Computed values

Crystal	Symmetry	System	Method	Remark	Result	expt.
HfTa3NbC5	I4mm	-	PBEsol	-	volume 11.2 Å³/atom	-
bcc Mo	-	+2.4% strain along [111], no Poisson relaxation	PBEsol	-	mean distance to the nearest neighbour 2.716 Å; shortest distance from Mo to its first shell of neighbours 2.716 Å; longest distance from Mo to its first shell of neighbours 2.774 Å	-
SnGe$_{3}$Se$_{4}$	#6	under uniaxial strain of +1% in the [100] direction	rev-vdW-DF2	-	volume 24.6 Å³/atom	-
PbSiCSn	#156	-	r2SCAN+rVV10	doubtful: it includes the strain energy of another functional's geometry	formation energy 0.33 eV/atom	-
BaZn$_{3}$Mn$_{4}$O$_{12}$	#204	-	PBE+U	-	magnetic moment 0.60 μB/atom	-
SrPbAsBr	Pmm2	at 1.5 GPa	PBE+D3(BJ)	-	lattice constant a 4.190 Å; density 4.691 g/cm³; mean distance to the nearest neighbour 2.840 Å; shortest distance from As to its first shell of neighbours 2.759 Å; longest distance from As to its first shell of neighbours 2.943 Å; change in volume -5.370 %	-
MoP	P63/mmc	-	PBE	-	density of states within about 0.2 eV of the Fermi level 0.426 states/eV per atom	-
tetradymite-type Sb$_{2}$SeTe$_{2}$	-	-	r2SCAN+rVV10	-	computed band gap 0.00 eV	band gap 0.34 eV (296 K, optical transmission)
TiS	#194	under uniaxial strain of -1% in the [0001] direction	PBE	-	lattice constant a 3.270 Å; lattice constant c 6.400 Å; density 4.481 g/cm³; mean distance to the nearest neighbour 2.474 Å; shortest distance from Ti to its first shell of neighbours 2.474 Å; longest distance from Ti to its first shell of neighbours 2.474 Å	unstrained TiS (NiAs type, P63/mmc): a = 3.299, c = 6.38 Å; unstrained TiS (hexagonal, P63/mmc): density 4.46 g/cm³ (theoretical density)
ZrTiN$_{2}$	#12	under uniaxial strain of -3% in the [001] direction	PET-MAD-S 1.6 (machine-learned potential)	-	energy relative to the unstrained cell 10.33 meV/atom; uniaxial stress, positive in tension -10.25 GPa	-
Ba$_{3}$SeTe$_{2}$	#187	-	PBEsol	-	electron effective mass 0.51 m_e	-
TiTaNbN$_{3}$	#44	-	PET-OMat-S (machine-learned potential)	-	volume 10.5 Å³/atom	-
ZrAg5Sn2	Pmm2	-2% biaxial strain in the (100) plane	LDA	-	volume 18.0 Å³/atom	-
BaSrTi$_{2}$O$_{6}$	#123	-	PBE0	-	computed smallest direct gap 4.238 eV	BaSrTi2O6 (alloy, Pm-3m): smallest direct gap 3.96 eV (film, optical transmittance)
orthorhombic BaI2	Pnma	+3% biaxial strain in the (001) plane	PBE0@PBE	-	computed band gap 5.26 eV	-
Ga$_{2}$Al$_{5}$As$_{7}$	#5	-1.5% isotropic strain within the (100) plane	PET-OMat-S+D3(BJ) (machine-learned potential)	-	volume 22.4 Å³/atom	-
MgP2ZrS6	-	sheet	r2SCAN	-	computed band gap 0.00 eV	-
BaZr3O6	R32	-	SevenNet-l3i5 (machine-learned potential)	doubtful: it relaxed to a cell whose proportions differ from the given one's by over 8%	formation energy -2.87 eV/atom	-
Li$_{3}$BiTe$_{3}$	#161	-	PBEsol	-	static dielectric constant 14.4	-
In7GaAs6Sb2	Pm	+0.8% biaxial strain in the (100) plane	PBEsol	-	lattice constant a 10.61 Å; lattice constant b 4.380 Å; lattice constant c 10.74 Å; density 5.547 g/cm³; mean distance to the nearest neighbour 2.626 Å; shortest distance from As to its first shell of neighbours 2.471 Å	-
HgCdSeTe	#160	lattice fixed to that of HgZnSeTe	PBE	-	mean distance to the nearest neighbour 2.657 Å; mean distance from the Cd site to its 4 nearest neighbours 2.671 Å	-
W3MoO12	P4	+0.75% biaxial strain in the (001) plane	PBE	-	volume 14.4 Å³/atom	-
GeBiSbTe4	-	sheet, -2% biaxial strain in its plane	PET-OMAD-S (machine-learned potential)	-	energy relative to the unstrained cell 4.617 meV/atom; mean in-plane stress, positive in tension -1.676 N/m	-
Nb$_{2}$S$_{5}$	#139	-	r2SCAN+rVV10	-	density of states within about 0.2 eV of the Fermi level 0.422 states/eV per atom	-